At the GGA-PBEsol level, NiPtAs2 (P-3m1) shows an average volume per atom of 16 Å³ per atom. At the PET-OMat-S (machine-learned potential) level, Ti4As5 (I4/m) shows a G_VRH of 49.08 GPa, an isotropic Young's modulus in the Voigt–Reuss–Hill (VRH) scheme of 124.6 GPa, a single-crystal elastic constant C11 of 175.0 GPa, a single-crystal elastic constant C12 of 52.48 GPa, a single-crystal elastic constant C13 of 29.18 GPa and a single-crystal elastic constant C33 of 242.2 GPa. According to HSE06+BSE, Mg2SiO4 (magnesium orthosilicate) (P-3m1) (uniaxially strained by +1.2% along [1-100]) has a refractive index at λ = 589 nm from the Bethe–Salpeter equation of 1.752. In experiments on unstrained Mg2SiO4 (forsterite), the refractive index is 1.67 (at 589 nm, single value for birefringent crystal). At the GGA-PBEsol level, AuInGe (F-43m) shows a lowest optical phonon frequency at Γ (imaginary shown as negative) of 48.26 1/cm. According to r²SCAN, MoAl2Cu (Pmmm) has a heat of formation of -0.1 eV per atom. At the GGA-PBEsol level, Ba3SiO (Imma) (remark: without LO-TO splitting) shows a highest optical phonon frequency at Γ of 310 1/cm. At the GGA-PBEsol level, Y4CNS2 (P2/m) shows an electrical resistivity at 300 K of 20 micro-ohm cm. According to GGA-PBEsol, Re4CoNiSn6 (Immm) has an electronic density of states near the Fermi level (within about 0.4 eV) of 0.682 states/eV per atom, a G_VRH of 73.20 GPa, an isotropic Young's modulus in the Voigt–Reuss–Hill (VRH) scheme of 190.8 GPa, a highest Gamma-point phonon wavenumber of the calculated cell of 226.2 1/cm, a ν (Hill average) of 0.303 and a longitudinal acoustic velocity (polycrystalline average) of 4.755 km s⁻¹. According to HISS, ordered Ba0.25Sr0.5Ca0.25Te (P2/m) has a calculated smallest direct gap of 2.646 eV. According to GGA-PBEsol, LiSb3O4Cl2 (Amm2) has a heat of formation of -1.4 eV per atom. According to GGA-PBEsol, PbSn4Se5 (R-3m) has a heat of formation of -0.5 eV per atom. At the r²SCAN level, NiAs2 (nickel diarsenide) (C2/c) (using the PdAs2 cell parameters) (remark: doubtful: the gap is so narrow that the bands may be crossed or inverted) shows a calculated smallest direct gap of 0.334 eV. Experimentally, unstrained NiAs2 (β, rammelsbergite, marcasite type, Pnnm) has a band gap of 0.05 eV (ceramic, thermal gap, approximate, from data at 400-500 K, resistivity vs temperature). According to GGA-PBEsol, Li2HgBr4 (I-42m) (at 1.5 GPa) has a lowest optical phonon frequency at Γ (imaginary shown as negative) of 41.59 1/cm, a mean high-frequency relative permittivity of 3.982, a n_avg (long-wavelength limit, mean over directions) of 1.995 and a birefringence (ne − no) of -0.049. According to HISS+SOC, TiMoCu (P4/nmm) has a calculated energy gap of 0.0 eV. According to r2SCAN+rVV10, NaSrIrH6 (P3m1) has an average volume per atom of 11 Å³ per atom. At the MGGAC level, CsRbCaH4 (I4mm) (applied [100]–[001] shear of +1.5%) shows a calculated smallest direct gap of 4.046 eV. According to HSE, Ga2PBi (I-42d) has a calculated smallest direct gap of 0.431 eV. According to r²SCAN, Hf2GaN (P63/mmc) (uniaxially strained by +1% along [1-100]) has an average strain perpendicular to the loading direction of -0.241 %. At the HSE level, AcY2Tl3Te6 (C2/m) shows an average volume per atom of 37 Å³ per atom. According to GGA-PBEsol, wurtzite cadmium selenide (P63mc) (-1.5% biaxial strain parallel to (11-20), zero out-of-plane strain) has a calculated energy gap of 0.6 eV. Experiment gives unstrained CdSe (P63mc) a band gap of 1.74 eV (300 K). At the GGA-PBEsol level, Rb2KTlBr4 (P2/m) shows an average electron effective mass of 0.55 m0. According to mBEEF, GeSSe (Cc) has an average volume per atom of 27 Å³ per atom. According to r²SCAN, SrZn2Y (Fm-3m) has an electrical resistivity at 300 K of 37 micro-ohm cm. At the TM level, NaIn2GaI4 (P2/m) (+0.75% uniaxial strain along [001]) (remark: doubtful: the differences between the cells may be largely numerical noise or rounding) shows an average volume per atom of 37 Å³ per atom. At the DD-r2SCANH level, beta-bismuth tetratitanate (-2% equibiaxial strain in (001)) shows a calculated energy gap of 3.9 eV. Measurements on unstrained Bi2Ti4O11 (monoclinic, C2/c) find an optical gap of 3.24 eV (powder, UV-Vis diffuse reflectance). According to r²SCAN, RbBrF6 (rubidium hexafluorobromate) (R-3m) (+1.5% equibiaxial strain in (10-10)) has an average volume per atom of 17 Å³ per atom. At the rev-vdW-DF2 level, Ti2VAlC2 (P63mc) shows a calculated energy gap of 0.0 eV. At the MACE-MPA-0 (machine-learned potential) level, SrSi2-type barium disilicide (-1% equibiaxial strain in (111)) (remark: without LO-TO splitting) shows a highest optical phonon frequency at Γ of 319 1/cm. In the lab, BaSi2 (orthorhombic, Pnma) shows a highest zone-centre phonon of 486 cm⁻¹ (film, Raman microscopy). According to HSE, TaMo2CrN2 (P4mm) (remark: doubtful) has a calculated energy gap of 0.0 eV. At the SevenNet-0 (machine-learned potential) level, Cd2HgO3 (R-3m) shows a G_VRH of 16.14 GPa, an isotropic Young's modulus in the Voigt–Reuss–Hill (VRH) scheme of 45.87 GPa, a single-crystal elastic constant C11 of 117.1 GPa, a single-crystal elastic constant C12 of 66.10 GPa, a single-crystal elastic constant C13 of 80.74 GPa and a single-crystal elastic constant C33 of 224.8 GPa. According to mTASK, LiLuS2 (I41/amd) has an average electron effective mass of 0.37 m0. According to evGW@r2SCAN, CsH2I (Pmmn) (+0.8% biaxial strain in the (001) plane) (remark: doubtful: the differences between the cells may be largely numerical noise or rounding) has a calculated energy gap of 8.0 eV.